DFT results

Crystal	Symmetry	Case	experimental value	Functional	Remark	Highest zone-center phonon frequency [cm-1]
HfPbO2S	P4/mmm, no. 123	-	-	PBEsol	without LO-TO splitting	455
GeSiN2O	P2_1, no. 4	under biaxial strain of -1.5% in the (010) plane	-	PBEsol	without LO-TO splitting	992
Hf2ScKO6	Amm2, no. 38	-	-	SevenNet-0 (machine-learned potential)	without LO-TO splitting	787
BaNiWSnO6	F-43m	-	-	SevenNet-l3i5 (machine-learned potential)	without LO-TO splitting	800
HgPbSe2	R3m, no. 160	-	-	PBE+D3(BJ)	without LO-TO splitting	169
ZrHf2Se6	P-31m, no. 162	-	-	PBE+D3(BJ)	without LO-TO splitting	231
InAlN2	R-3m, no. 166	+1.5% axial strain in the [0001] direction	-	LDA	without LO-TO splitting	611
h-BN	-	+2% axial strain in the [1-100] direction	unstrained BN (hexagonal, P63/mmc): highest zone-centre phonon = 1370 cm⁻¹ (Lorentz oscillator parameters from literature infrared data)	rev-vdW-DF2	without LO-TO splitting	1318
SnSi3	P3m1, no. 156	at the lattice parameters of GeSi3	-	GFN1-xTB (tight binding)	without LO-TO splitting	503
MnLaPS	P4/nmm, no. 129	-	-	MACE-MPA-0 (machine-learned potential)	doubtful: it relaxed to a cell whose proportions differ from the given one's by over 8%; without LO-TO splitting	331
Sn5Ge3Pb4	P3m1, no. 156	-	-	MACE-MPA-0 (machine-learned potential)	without LO-TO splitting	178
Bi4S3Te3	-	ultrathin sheet	-	PET-OMat-S+D3(BJ) (machine-learned potential)	without LO-TO splitting	237